compound & symmetry & case & theory & remark & result & lab value \\
\hline
GaBP2 & P-4m2 & - & PBEsol & - & Debye temperature Θ$_{D}$ from the average sound velocity 618.1 K & - \\
trigonal ZrNbC$_{2}$ & #164 & - & r2SCAN & - & frequency of the lowest Γ-point optical mode (negative values denote imaginary frequencies) -33.60 cm^-1 & - \\
hexagonal graphite (carbon) & - & - & rev-vdW-DF2 & - & single-crystal elastic constant C44 3.69 GPa; Voigt-Reuss-Hill Poisson ratio ν$_{VRH}$ 0.212 & C44 = 4 GPa (graphite, velocity of sound), Poisson's ratio = 0.31 (graphite, polycrystal, 298 K, isotropic graphite, extrapolated to zero porosity) \\
rhombohedral HfSiC$_{2}$ & #160 & +2.4% (0001) biaxial strain & SCAN & doubtful & effective mass of electrons 0.52 m_0 & - \\
cubic Zr$_{3}$NbC$_{4}$ & #221 & - & PBEsol & - & isotropic shear modulus μ (Hill approximation) 186.7 GPa; modulus of elasticity (Hill average) 450.9 GPa; highest Γ-point phonon frequency of the simulation cell 562.0 cm^-1; mixing enthalpy with respect to Fm-3m ZrC and Fm-3m NbC -0.508 meV atom⁻¹; Voigt-Reuss-Hill Poisson ratio ν$_{VRH}$ 0.207; longitudinal acoustic velocity (polycrystalline average) 8.484 km s⁻¹ & - \\
B2 nickel monoaluminide & #221 & - & PET-OMAD-S (machine-learned potential) & - & volume 11.7 Å3/atom & volume = 11.96 Å³/atom (diffraction) \\
tetragonal HfTaC$_{2}$ & #123 & periodic 1/1 multilayer & PBEsol & - & DOS near E$_{F}$ (about ±0.4 eV) 0.262 states/eV per atom; isotropic shear modulus μ (Hill approximation) 215.3 GPa; modulus of elasticity (Hill average) 520.2 GPa; Drude plasma energy ħω_p averaged over directions 6.550 eV; ab-plane unscreened plasma frequency 6.409 eV; bare c-axis plasma frequency ω$_{p}$,c 6.825 eV & HfTaC2 (alloy, Fm-3m): Young's modulus = 549 GPa (95.7% dense) \\
sylvite (potassium chloride) & - & - & PBE+D3(BJ) & - & effective mass of electrons 0.45 m_0 & electron mass = 0.922 m_e (polaron mass, low temperature, cyclotron resonance) \\
RhCuAl & F-43m & - & r2SCAN & - & formation energy from the elements -0.12 eV atom⁻¹ & - \\
trigonal CdZnSSe & #156 & - & PBEsol & - & volume 23.5 Å3/atom & - \\
L12 Pt$_{3}$Y & #221 & - & PBEsol & - & resistivity ρ at 300 K 14.2 μΩ cm & - \\
TiNiGe half-Heusler & - & under an applied pressure of 6 GPa & LDA & doubtful & directionally averaged hole effective mass (harmonic mean) 0.885 m_0 & - \\
rhombohedral In$_{2}$NSb & #160 & - & r²SCAN+SOC & - & DOS near E$_{F}$ (about ±0.2 eV) 0.275 states/eV per atom & - \\
tetragonal TaVN & #129 & - & PBEsol & - & bulk elastic modulus 301 GPa & - \\
hexagonal La2O3 & P-3m1 & -1.2% uniaxial strain along [0001] & PET-MAD-S 1.6 (machine-learned potential) & - & mean phonon thermal conductivity κ$_{ph}$ at a temperature of 300 K 3.576 W/mK; κ$_{L}$ (⊥ c, 300 K) 3.751 W/mK; c-axis lattice thermal conductivity at 300 K 3.225 W/mK; κ$_{l}$,avg (300 K, no isotope scattering) 3.577 W/mK & - \\
orthorhombic InAlPAs & #25 & -1.5% (001) biaxial strain & RPBE & - & effective mass of electrons 0.09 m_0 & - \\
tetragonal K$_{3}$NaMg$_{4}$Sb$_{4}$ & #107 & - & PBEsol & - & isotropic shear modulus μ (Hill approximation) 14.59 GPa; modulus of elasticity (Hill average) 36.54 GPa; highest Γ-point phonon frequency of the simulation cell 275.5 cm^-1; mixing enthalpy with respect to P4/nmm NaMgSb and P4/nmm KMgSb 7.185 meV atom⁻¹; Voigt-Reuss-Hill Poisson ratio ν$_{VRH}$ 0.252; longitudinal acoustic velocity (polycrystalline average) 3.653 km s⁻¹ & - \\
trigonal Pd$_{2}$Cd$_{3}$ & #164 & - & PBEsol & - & single-crystal elastic constant C33 192.3 GPa; single-crystal elastic constant C44 17.58 GPa; Voigt-Reuss-Hill Poisson ratio ν$_{VRH}$ 0.390; longitudinal acoustic velocity (polycrystalline average) 3.768 km s⁻¹; polycrystalline shear wave velocity 1.603 km s⁻¹; Debye temperature Θ$_{D}$ from the average sound velocity 201.3 K & - \\
orthorhombic B$_{2}$NP & #38 & - & GFN1-xTB (tight binding) & without LO-TO splitting & highest-frequency Γ mode without LO–TO splitting 1351 cm^-1 & - \\
orthorhombic SnSi$_{3}$ & #42 & -0.5% (001) biaxial strain & GFN1-xTB (tight binding) & - & strain energy E$_{s}$ 0.465 meV atom⁻¹; mean biaxial stress (tension positive) -0.561 GPa & - \\
tetragonal Na$_{2}$BrCl & #123 & - & PET-OMAD-S (machine-learned potential) & - & bulk elastic modulus 23 GPa & - \\
anatase titanium dioxide & #141 & (001) biaxial strain, ε$_{∥}$ = +2%, ε$_{⊥}$ = 0 & r2SCAN & - & effective mass of electrons 0.66 m_0 & unstrained TiO2 (anatase, I41/amd): electron mass = 1 m_e (single crystal) \\
cubic cadmium telluride & - & +1.2% (001) biaxial strain & r2SCAN & - & volume 35.3 Å3/atom & unstrained CdTe (F-43m): volume = 34.01 Å³/atom (diffraction) \\
tetragonal titanium hydride & - & - & PBE & - & DOS near E$_{F}$ (about ±0.2 eV) 0.403 states/eV per atom; average band velocity magnitude at E$_{F}$ 2.400 10⁵ m/s; isotropic shear modulus μ (Hill approximation) 22.18 GPa; modulus of elasticity (Hill average) 63.21 GPa; single-crystal elastic constant C11 217.6 GPa; single-crystal elastic constant C12 104.9 GPa & - \\
GeSiC2 & P-6m2 & -2% uniaxial strain along [1-100] & PBE+D3 & - & strain energy E$_{s}$ 8.055 meV atom⁻¹; applied uniaxial stress (σ > 0 for tension) -8.150 GPa & - \\
rhombohedral Ni$_{3}$Y$_{2}$S$_{2}$ & #166 & - & PBEsol & - & single-crystal elastic constant C44 57.31 GPa; Voigt-Reuss-Hill Poisson ratio ν$_{VRH}$ 0.300; longitudinal acoustic velocity (polycrystalline average) 4.963 km s⁻¹; polycrystalline shear wave velocity 2.654 km s⁻¹; Debye temperature Θ$_{D}$ from the average sound velocity 347.7 K & - \\
tetragonal NaCdSi & #129 & - & LDA & - & volume 21.6 Å3/atom & - \\
cubic WV$_{2}$Ru & #225 & - & PBEsol & - & formation energy from the elements -0.20 eV atom⁻¹ & - \\
ZnInGaSe4 & I-4 & - & PBEsol & - & bulk elastic modulus 39 GPa & - \\
rhombohedral CaGeN$_{2}$ & #166 & - & AM05 & - & directionally averaged hole effective mass (harmonic mean) 0.833 m_0 & - \\
fluorite ceria & - & -1.5% (001) biaxial strain & PBEsol & doubtful & effective mass of electrons 3.03 m_0 & - \\
antifluorite potassium selenide & - & - & HSE06 & - & computed minimum direct band gap 3.139 eV & - \\